Simulation summary

Task: estimate the HSE06@PBE result for a (110)-oriented LaSO surface in Cmce, No. 64 (8.0 Å thin film).
Answer: computed band gap 3.02 eV
As measured, bulk LaSO (Cmce) has a band gap of 2.56 eV (powder, diffuse reflectance).